Calculated properties

SevenNet-0 (machine-learned potential) run on Cu₃TeS₃Cl in R3m, rhombohedral, -1.6% (0001) biaxial strain finished: cell volume per atom = 20.0 Å³ per atom; vs experimental value: unstrained Cu3TeS3Cl (R3m): volume 20.25 Å³/atom (diffraction)